Computed values

MgPtSi [F-43m] | r²SCAN | mass density: 7.886 g/cm3 | mean NN distance: 2.567 Å | unit-cell parameter a: 5.929 Å | mean Si-site bond distance (CN = 4): 2.567 Å
Sc₂InO [R3̄m, #166] | GGA-PBEsol | ρ(300 K): 14.3 μΩ·cm
Mg₂NiIr [Fm3̄m, #225] | vdW-DF2 | density of states N(E) averaged over approximately EF ± 0.2 eV: 0.447 states/eV per atom | average Fermi velocity: 5.955 10⁵ m/s
RbBaAs [P4/nmm, #129] | DD-r²SCANH | calculated direct band gap: 1.770 eV
SrLaAg₂Si₂ [P3̄m1, #164], in the SrLaAg₂Ge₂ lattice | SevenNet-l3i5 (machine-learned potential) (remark: without LO-TO splitting) | highest Γ-point phonon frequency: 205 cm-1
La₂Zn₂AsSbO₂ [P4mm, #99], +2.4% biaxial (001) strain at constant perpendicular cell length | r²SCANh | calculated energy gap: 0.96 eV
ScAgCd₂ [Fm3̄m, #225], +1.6% isotropic strain within the (111) plane | TM | calculated energy gap: 0.00 eV
ZrAg2Au [I4/mmm] | GGA-PBEsol | density of states N(E) averaged over approximately EF ± 0.2 eV: 0.597 states/eV per atom | average Fermi velocity: 4.159 10⁵ m/s | G_Hill: 43.21 GPa | Young's modulus E in the Hill approximation: 117.8 GPa | elastic stiffness coefficient c11: 182.8 GPa | elastic stiffness coefficient c12: 124.2 GPa
Sn₂Sc₂S₅ [P3̄m1, #164] | rVV10 | bulk modulus: 44 GPa
Bi₂Br₄ICl [Cm, #8] | r²SCAN+rVV10 | average electron effective mass: 0.68 m_0
In₂Al₄N₃As₃ [P3m1, #156] | r²SCAN+SOC | formation enthalpy: -0.42 eV/atom
Ir₂RhCu [P4mm, #99] | r²SCAN+SOC | density of states N(E) averaged over approximately EF ± 0.2 eV: 0.726 states/eV per atom
ordered CoS₀.₅Te₀.₅ [P4̄m2, #115] | GGA-PBEsol | density of states N(E) averaged over approximately EF ± 0.2 eV: 0.714 states/eV per atom | average Fermi velocity: 3.299 10⁵ m/s
LaScAu2Ga2 [C2/m] | OFR2 | density of states N(E) averaged over approximately EF ± 0.4 eV: 0.525 states/eV per atom
MnAlSi [Pnma, #62] | GGA-PBEsol | lowest optical phonon frequency at Γ (imaginary shown as negative): 166.9 cm-1
BaAgBiSe₃ [P2₁/m, #11] | LDA (remark: doubtful) | harmonic mean of the directional hole effective masses: 1.295 m_0
wurtzite InN [P63mc], -1.6% uniaxial strain along [11-20] | r²SCAN | mean strain normal to the load axis: 0.507 %
NaCl-type CdS, uniaxial strain ε = -1% along [111] | r²SCAN | average volume per atom: 20.3 A^3/atom; vs measured: unstrained CdS (F-43m): volume 24.81 Å³/atom (diffraction)
vulcanite CuTe [Pmmn] | HSE06+D3(BJ) | average Fermi velocity: 8.600 10⁵ m/s
3C-SiC, sheared by +1.5% between the [110] and [001] axes | GGA-PBEsol | energy relative to the unstrained structure: 1.770 meV per atom | shearing stress (τ): 3.656 GPa
ZrTi3Te8 [R-3m], -1.5% uniaxial strain along [1-100], other dimensions held | r²SCAN+D3(BJ) | mean NN distance: 2.777 Å | distance from tellurium to the closest atom in its first coordination shell: 2.763 Å | largest Te–ligand distance in the first coordination shell: 2.861 Å
beta-Co₂As₂O₇ [C2/m, #12] | mBJ | average electron effective mass: 0.46 m_0
MgHg₄SeTe₄ [Imm2, #44] | r²SCAN | largest Hg–ligand distance in the first coordination shell: 2.845 Å
CuAlCOCl₄ [P1̄, #2], uniaxial strain ε = -1% along [100] | rVV10 (remark: without LO-TO splitting) | highest Γ-point phonon frequency: 2079 cm-1